Crystal	Symmetry	System	Theory	Remark	Volume [Å³ per atom]	expt.
Ge$_4$Si$_5$C$_3$	P3m1	at 2 GPa	PBE+D3(BJ)	-	17	-
Zr$_2$InC MAX phase	-	-	PBEsol	-	18	-
IrCuAl$_2$	P4/mmm	-	MACE-MPA-0 (machine-learned potential)	-	13	-
Ba$_2$HfTiO$_6$	Fm$\bar{3}$m	-	PBE	-	14	-
BaPbSn2O6	Amm2	+3% biaxial strain in the (001) plane	optB88-vdW	-	15	-
Sc2GaAl3N6	Cm	-	optB88-vdW	-	10	-
TaNbC$_2$	C2	-	PET-OMAD-S (machine-learned potential)	-	11	-
Ni$_2$Si$_5$	P4/mmm	-	MACE-MPA-0 (machine-learned potential)	-	14	-
LiMnO2	Fddd	-1.5% biaxial strain in the (001) plane	PBEsol	-	9	unstrained LiMnO2 (Pmmn): volume = 9.23 Å³/atom (diffraction)
Cr2HfZrN4	Cmmm	-	PBE	-	11	-
Co$_2$Cd$_2$N	Cmmm	-	PET-OMat-S (machine-learned potential)	not the ground state	14	-
K$_3$NbO$_8$	I$\bar{4}$2m	+1.2% biaxial strain in the (100) plane	PBEsol	-	15	-